PBEsol predicts that a (001)-oriented δ-titanium mononitride surface (6.3 Å film) has a nearest-neighbor distance averaged over all atoms of 2.041 angstrom, a film thickness (nucleus to nucleus) of 4.346 angstrom and a minimum interatomic distance of 1.973 angstrom. PBEsol predicts that a neutral Sc vacancy (site 1 of 2) in Sc4In3N7 (space group C2/m) (42-atom cell, from the pure elements) (remark: doubtful) has a formation energy of 9.24 eV. r²SCAN gives Ge substituting for P in a sheet of MnPTe3 (1 in 6) (remark: doubtful: it includes the strain energy of another functional's geometry) a ΔE_sub of -0.57 eV. optB88-vdW gives Br_Se in 2H-tungsten(IV) selenide (space group P63/mmc) (1 in 16) (remark: doubtful) a total spin magnetic moment of the cell of 0.035 Bohr magnetons and a maximum local spin moment of 0.009 Bohr magnetons. PBE gives B2FeNi (space group Pmn21) a heat of formation of -0.33 eV per atom. PBE predicts that Cd2Zn2SeTe3 (space group Pmm2) has a lattice parameter a of 4.449 angstrom, a b-axis lattice constant of 8.858 angstrom and a lattice parameter c of 6.319 angstrom. LDA gives a free-standing 2D crystal of Cl3Li2Mo6P3 (space group Pm) (1 layer) a theoretical Eg (direct) of 0.185 eV. PBE gives zirconium mononitride (ZrN) (space group P63/mmc) (remark: doubtful) an average electron speed at the Fermi level of 5.806 10⁵ m/s. PBEsol predicts that the (110) surface of MgZnO2 (space group P4/mmm) (8.5 Å film) has a nearest-neighbor distance averaged over all atoms of 2.109 angstrom, a film thickness (nucleus to nucleus) of 6.489 angstrom and a minimum interatomic distance of 2.091 angstrom. WC predicts that CoGeNiSi (space group P21) has a density of states N(E) averaged over approximately EF ± 0.2 eV of 0.480 states/eV per atom. PET-MAD-S 1.6 (machine-learned potential) predicts that a neutral W-on-Al antisite (site 5 of 5) in WMoAl10 (space group P312) (36-atom cell, from the pure elements) has a formation energy of 1.15 eV. optB86b-vdW predicts that a (11-20)-oriented CGeSi2 surface (space group P3m1) (7.1 Å film) (remark: doubtful: it includes the strain energy of another functional's geometry) has a γ_surf of 1.03 J m-2. LDA gives O8Ti3V (space group C222) (remark: doubtful) a density of states N(E) averaged over approximately EF ± 0.4 eV of 0.296 states/eV per atom and a spin polarisation of the electronic states near the Fermi level of 74.52 %. SevenNet-l3i5 (machine-learned potential) gives a (11-20)-oriented C3Ge3Si2 surface (space group P3m1) (8.2 Å film) a γ_surf of 0.63 J m-2. LDA predicts that MoS6W2 (space group Cm) has a theoretical VBM–CBM gap of 0.80 eV. PBE gives a (110)-oriented ordered Mg0.6Zn0.4O surface (space group I4/mmm) (4.3 Å film) a VBM depth below vacuum of 5.11 eV. As measured, InSe (R3m) has a band gap of 1.48 eV (nanostructure, 5 layers, 300 K, Photoluminescence). HSE06@PBE predicts that a free-standing 2D crystal of monoclinic indium(II) selenide (2 layers) has a theoretical VBM–CBM gap of 2.08 eV. PET-OMat-S (machine-learned potential) predicts that a neutral Ge-on-Pb antisite (site 2 of 3) in Pb3GeSi3C5 (space group P3m1) (36-atom cell, from the pure elements) has a formation energy of -2.27 eV. GFN1-xTB (tight binding) gives GeSi7 (space group I-42m) a theoretical widest DOS gap near the Fermi level EF of 0.298 eV and a theoretical energy gap between occupied and unoccupied states of 0.298 eV. revPBE predicts that ordered Sc0.5Al0.5N (space group P3m1) (remark: doubtful: it includes the strain energy of another functional's geometry) has a heat of formation of -1.48 eV per atom. LDA predicts that neutral Si_Sn in ordered Sn0.125Si0.875 (space group P-43m) (32-atom cell, Si-rich) has a formation energy of 0.02 eV. LDA predicts that HfN2O2W (space group Pc) (remark: doubtful: it includes the strain energy of another functional's geometry) has a heat of formation of -2.12 eV per atom. rSCAN predicts that P_C (next to 3 Si and 1 Ta) in C2SiTa (space group P3m1) (25% P) has a density of states N(E) averaged over approximately EF ± 0.4 eV of 0.221 states/eV per atom. PBEsol predicts that HfO6Sr2Zr (space group I4/m) has a softest optical mode frequency at q = 0 (negative if unstable) of -82.99 1/cm.